Simulation summary

## Sc4TiVCo6 [C2/m]
GGA-PBEsol results
remark: without LO-TO splitting
highest optical phonon frequency at Γ: 308 cm^-1

## barium aluminate [Ama2], +2% biaxial strain in (001), no Poisson relaxation
rigid-ion Morse (force field) results
energy relative to the unstrained structure: 7.466 meV/atom
⟨σ∥⟩ (tension positive): 3.930 GPa

## CaMg2N2 [P-3m1], -0.75% uniaxial strain along [0001]
DD-RSH-CAM results
calculated direct band gap: 3.605 eV
measured: unstrained CaMg2N2 (trigonal P-3m1): band gap 3.2 eV (powder, 300 K, diffuse reflectance)

## MgCdSn2P2As2 [P1], uniaxial strain ∥ [100]: -1.5%
HSE results
remark: without LO-TO splitting
highest optical phonon frequency at Γ: 358 cm^-1

## WC-type molybdenum phosphide, sheared by +1.5% between the [11-20] and [1-100] axes
GGA-PBEsol results
remark: without LO-TO splitting
highest optical phonon frequency at Γ: 412 cm^-1
measured: unstrained MoP (P-6m2): highest zone-centre phonon 409 cm⁻¹ (single crystal, Raman at room temperature)

## ScZrNi4Al2 [P-6m2]
HSE results
lowest zone-centre optic mode frequency (negative when imaginary): 111.0 cm^-1

## SrSn2N2 [R-3m]
SevenNet-l3i5+D3(BJ) (machine-learned potential) results
remark: doubtful: it relaxed to a cell whose proportions differ from the given one's by over 8%
bulk elastic modulus: 72 GPa

## WHfMo2S8 [P-6m2]
r²SCAN results
DOS near EF (about ±0.4 eV): 0.102 states/eV per atom

## InGa2Al3P6 [Pmm2]
DD-PBE0 results
calculated band gap Eg: 1.99 eV

## NaLi2BiBr6 [R-3]
AM05 results
calculated band gap Eg: 3.35 eV

## WCo2Ni [I4/mmm]
vdW-DF2 results
DOS near EF (about ±0.2 eV): 1.255 states/eV per atom
mean Fermi velocity ⟨vF⟩: 2.137 10⁵ m/s

## V4Si3Ge [R3]
PET-OMAD-S (machine-learned potential) results
shear modulus (VRH average): 75.15 GPa
isotropic Young's modulus in the Voigt–Reuss–Hill (VRH) scheme: 197.2 GPa
highest zone-center phonon frequency of the computed cell: 447.2 cm^-1
ΔE_mix vs. P213 VGe and P213 VSi: 4.398 meV/atom
VRH Poisson's ratio: 0.312
longitudinal wave velocity of the polycrystalline aggregate: 6.958 km s⁻¹

## SrAgAuGe2 [I-4m2]
HSE results
remark: without LO-TO splitting
highest optical phonon frequency at Γ: 223 cm^-1

## MgPb2S3 [Immm]
PET-OMat-S (machine-learned potential) results
volume per atom: 24.1 Å^3/atom

## ordered Si0.5Ge0.25Sn0.25 [Cm]
r²SCAN results
remark: doubtful: the gap is so narrow that the bands may be crossed or inverted
calculated band gap Eg: 0.04 eV

## NiNb [P21/m]
r²SCAN results
formation enthalpy: -0.15 eV per atom
measured: Nb6.5Ni6.5 (alloy, R-3m): formation enthalpy -293.8 kJ/mol (calorimetry)

## HfCuGeSi [P4/nmm]
GGA-PBEsol results
volume per atom: 15.3 Å^3/atom

## La2Al2Se [C2/m]
GGA-PBEsol results
DOS near EF (about ±0.4 eV): 0.427 states/eV per atom

## HfPtS3Te [P3m1]
HSE results
remark: doubtful: it includes the strain energy of another functional's geometry
formation enthalpy: -0.87 eV per atom

## MgMnPt2 [Pmmm], at a pressure of 1.5 GPa
PBEsol+SOC results
total magnetic moment per atom: 0.00 μB per atom

## ZnIn2 [Cmmm]
optB88-vdW results
DOS near EF (about ±0.2 eV): 0.435 states/eV per atom

## Sc2Ni2Ge [Immm], +2% isotropic strain within the (010) plane
r²SCAN results
calculated band gap Eg: 0.00 eV

## CaZn3V2O8 [R-3m]
GGA-PBEsol results
calculated band gap Eg: 0.00 eV

## NbRuAl [P-6m2]
rMS-RPBEl results
volume per atom: 15.6 Å^3/atom

## BaCaSi4 [I-4m2]
PET-OMat-S (machine-learned potential) results
bulk elastic modulus: 56 GPa

## ordered HgS0.5Te0.5 [P3m1]
r²SCAN results
remark: without LO-TO splitting
highest optical phonon frequency at Γ: 260 cm^-1

## LuIr2Al3 [P6/mmm]
DFT-LDA results
formation enthalpy: -0.78 eV per atom

## GaAl7N4As4 [R3m]
GGA-PBEsol results
DOS near EF (about ±0.4 eV): 0.152 states/eV per atom

## Sc4Zr [I4/m]
r²SCAN+D3(BJ)+SOC results
formation enthalpy: 0.04 eV per atom

## CaCuAs [P6_3/mmc]
HISS results
lowest zone-centre optic mode frequency (negative when imaginary): 83.01 cm^-1

## Ba3FeBi2O9 [P-3m1]
GGA-PBEsol results
second-order elastic constant C13: 86.41 GPa
second-order elastic constant C33: 197.0 GPa
second-order elastic constant C44: 71.19 GPa
largest local spin magnetic moment μ_spin: 2.649 Bohr magnetons
VRH Poisson's ratio: 0.288
longitudinal wave velocity of the polycrystalline aggregate: 5.207 km s⁻¹

## GdGa3O6 [R3], +1.2% uniaxial strain along [0001]
HSE results
volume per atom: 10.8 Å^3/atom